Simulation summary

ZrSe2 [Pbca] by DD-r²SCANH → calculated smallest direct gap 1.303 eV [lab value: ZrSe2 (P-3m1): smallest direct gap = 1.61 eV]
Cs2KAgF6 [Fm-3m] by r2SCAN meta-GGA (remark: doubtful: the cells may be in different spin or electronic states, so their differences needn't come from the stated change; without LO-TO splitting) → highest zone-center phonon 449 cm-1
ZrSc2In [#123] by SOGGA → volume 22.2 Å³/atom
Ga4InP4Sb [#160], +6.75% shear strain between [11-20] and [1-100] by HSE06 hybrid DFT → calculated band gap 0.26 eV
MoNbHf4 [#65] by HSE06 hybrid DFT → volume 20.5 Å³/atom
ZrSSe [P21/m], +1.5% biaxial strain in the (100) plane, other dimensions held by r²SCAN+D3(BJ) → lowest optical phonon at the zone centre (negative if imaginary) 64.56 cm⁻¹
ZnCd4Mg2Te7 [#160] by DFT (PBEsol) → bulk modulus 40 GPa
Ni2Ti [#227] by HSE06 hybrid DFT → density of states within about 0.2 eV of the Fermi level 0.538 states/eV per atom, shear modulus (Hill average) 77.55 GPa, Young's modulus (Hill average) 206.3 GPa, elastic constant C11 318.6 GPa, elastic constant C12 144.0 GPa, elastic constant C44 71.64 GPa
Cd3SSe2 [#9] by r2SCAN meta-GGA → lattice constant a 7.405 Å, lattice constant b 12.83 Å, lattice constant c 7.402 Å, density 5.281 g/cm³, mean distance to the nearest neighbour 2.584 Å, β of the conventional cell 109.4 °
EuLaPd2Sb2 [P-3m1] by PBEsol+U → magnetic moment 1.16 μB/atom
TaSiTe [#129] by SCAN+rVV10 → volume 20.8 Å³/atom
Sc4SnN2Se [P-6m2] by DFT-LDA → formation energy -1.78 eV/atom
InGa2P3 [I-4m2], +1.2% biaxial strain in the (001) plane by GFN1-xTB (tight binding) (remark: without LO-TO splitting) → highest zone-center phonon 341 cm-1
Ga3BP4 [R3m], -2% uniaxial strain along [0001] by DFT (PBEsol) (remark: without LO-TO splitting) → highest zone-center phonon 738 cm-1
CsRb2TlCl4 [P2/m] by HSE06 hybrid DFT → lowest optical phonon at the zone centre (negative if imaginary) 19.60 cm⁻¹
ZnHgBe2S4 [#156] by HSE06 hybrid DFT → volume 18.3 Å³/atom
PbPtMg2Sr [#107] by r²SCAN+SOC → volume 25.1 Å³/atom
ZrTi2NbGe2 [P4mm] by r2SCAN meta-GGA → density of states within about 0.2 eV of the Fermi level 0.739 states/eV per atom, Drude plasma energy (mean over directions) 3.713 eV, Drude plasma energy (in the basal plane) 4.168 eV, Drude plasma energy (along c) 2.575 eV, resistivity times mean free path, ρλ (mean over directions) 12.97 10⁻¹⁶ Ω m², resistivity times mean free path, ρλ (in the basal plane) 10.49 10⁻¹⁶ Ω m²
Ti2ScB4 [#71] by DFT (PBEsol) → resistivity at 300 K 15.0 μΩ cm
AlGaIn2Sb3As [#1] by rev-vdW-DF2 → energy of mixing from In2GaAlAs4 and In2GaAlSb4 in the I-4 structure 10.70 meV/atom
Ti6PtTe2 [P-62m] by r2SCAN meta-GGA → lattice constant a 7.251 Å, lattice constant c 3.573 Å, density 7.528 g/cm³, mean distance to the nearest neighbour 2.691 Å
HfCdSb [#129], on the lattice of ZnHfSb by r2SCAN meta-GGA → mean distance to the nearest neighbour 2.796 Å, mean distance from the Cd site to its 9 nearest neighbours 2.993 Å
AgPdCaSi2 [#119] by DFT (PBEsol) → lowest optical phonon at the zone centre (negative if imaginary) 107.3 cm⁻¹, resistivity from phonons at 300 K (in the basal plane) 18.46 μΩ cm, resistivity from phonons at 300 K (along c) 11.16 μΩ cm, electron-phonon coupling constant λ 0.375, electrons' mean free path at 300 K 8.353 nm
GaHf2Ti [#123], on the lattice of TiNb2Ga by HSE06 hybrid DFT → density of states within about 0.2 eV of the Fermi level 0.828 states/eV per atom
Zn2Ge2P3Sb [#5] by DFT-LDA → calculated band gap 0.53 eV
FeAuO2 [#166] by BEEF-vdW → magnetic moment 1.20 μB/atom
NbTaSr2O7 [#8], -4.5% biaxial strain in the (001) plane by r2SCAN meta-GGA → longest distance from Sr to its first shell of neighbours 2.555 Å, strain normal to the (001) plane 6.360 %
CaO [#194], -0.75% biaxial strain in the (0001) plane by DFT (PBEsol) → volume 13.3 Å³/atom [lab value: unstrained CaO (Fm-3m): volume = 13.92 Å³/atom (300 K, diffraction)]
Zn2OS [I-42d], -2.4% biaxial strain in the (100) plane by BEEF-vdW → volume 15.8 Å³/atom
Sc2HfZrTi4Sb4 [Amm2] by PET-OMat-S (machine-learned potential) → shear modulus (Hill average) 48.96 GPa, Young's modulus (Hill average) 126.8 GPa, highest zone-centre vibration of the computed cell 272.2 cm⁻¹, energy of mixing from ScHfTi2Sb2 and ScZrTi2Sb2 in the I4mm structure 0.118 meV/atom, Poisson's ratio (Hill average) 0.295, longitudinal speed of sound in a polycrystal 4.929 km/s
AlB3P3As [#6] by SG4 → shear modulus (Hill average) 86.80 GPa, Young's modulus (Hill average) 213.6 GPa, Poisson's ratio (Hill average) 0.230, Vickers hardness (empirical estimate) 13.11 GPa, longitudinal speed of sound in a polycrystal 8.576 km/s, transverse speed of sound in a polycrystal 5.076 km/s
IrNbSi [#216] by optB88-vdW → lowest optical phonon at the zone centre (negative if imaginary) 226.2 cm⁻¹